compound & space group & system & theory & result & experimental value \\
\hline
ordered EuS$_{0.5}$Te$_{0.5}$ & P4/mmm & - & PBEsol & total magnetic moment per atom 3.5 μB/atom & - \\
TaU$_{2}$ & P6/mmm & - & PBEsol & frequency of the lowest Γ-point optical mode (negative values denote imaginary frequencies) 96.54 cm⁻¹ & - \\
rock-salt NpP & - & - & r2SCAN & density of states within about 0.2 eV of the Fermi energy 1.214 states/eV per atom; Fermi velocity averaged over the Fermi surface 1.501 10⁵ m/s; spin polarisation in the vicinity of the Fermi level 80.90 %; largest single-site spin moment (m$_{max}$) 3.407 μ_B & ordered moment 1.8 μB (NaCl type, for Np, smaller of two moments in 3+3- structure) \\
V$_{5}$TaC$_{4}$ & P4/m & - & SevenNet-l3i5 (machine-learned potential) & second-order elastic constant C$_{11}$ 292.6 GPa; second-order elastic constant C$_{12}$ 219.0 GPa; second-order elastic constant C$_{13}$ 129.7 GPa; second-order elastic constant C$_{33}$ 354.6 GPa; second-order elastic constant C$_{44}$ -62.10 GPa & - \\
RuCaBa$_{2}$Se$_{6}$ & I4/m & +1.2% (001) biaxial strain & r2SCAN & ε$_{⊥}$ (normal to the (001) plane) -0.577 % & - \\
AlWO$_{4}$ & C2/m & +1.2% (001) biaxial strain & PBEsol & atomic volume 10 A^3/atom & unstrained AlWO4 (C2/m): volume 9.78 Å³/atom (diffraction) \\
Zr$_{4}$NO & P$\bar{4}$2$_{1}$m & - & MS-B86bl & density of states within about 0.4 eV of the Fermi energy 0.473 states/eV per atom & - \\
Y2TeO6 & I-42m & - & HSE06 & formation energy -2.5 eV/atom & - \\